Simulation summary

compound, space group, system, method, remark, result, measured
stannite Cu2HgSiTe4, #121, "manganese on the silicon site (MnSi), 1 out of 4", r2SCAN, -, substitution energy -0.4 eV, -
triclinic BeAg2SiTe3Se, #1, -, HLE17, -, onset of strong absorption (10 per μm) 2.184 eV; reflectance at 589 nm 30.44 %; refractive index at 589 nm 3.439; extinction coefficient at 589 nm 0.266; refractive index at 193 nm 1.963; extinction coefficient at 193 nm 1.910, -
rhombohedral Cu4GaTe5, #160, -, PET-OMAD-S (machine-learned potential), -, lowest optical phonon at the zone centre (negative if imaginary) 20.44 cm⁻¹, -
MnCu2Al Heusler alloy (1 1 0), #225, 8.3 Å thick layer, LDA, -, magnetic moment 1.0 μB/atom, -
monoclinic erbium disilicate (Er2Si2O7), #12, -, r2SCAN, doubtful: the cell isn't fully relaxed, largest spin moment on one atom 2.921 μB, "ordered moment 6.61 μB (for Er, at 0.32 K, by neutron diffraction, on a powder)"
cubic neptunium arsenide (NpAs), #225, "(0 0 1) facet, 8.6 Å thick layer", PBEsol, -, work function 3.7 eV, -
CuInS2, R3m, "neutral S vacancy (next to 1 Cu and 3 In), 28-atom cell, from the pure elements", r2SCAN+rVV10, -, formation energy 2.4 eV, -
monoclinic pentavanadium octasulfide (V5S8), #12, "niobium on the vanadium site (Nb_V) (site 3 of 3), 1 out of 10", optB88-vdW, doubtful: it includes the strain energy of another functional's geometry, substitution energy -0.2 eV, -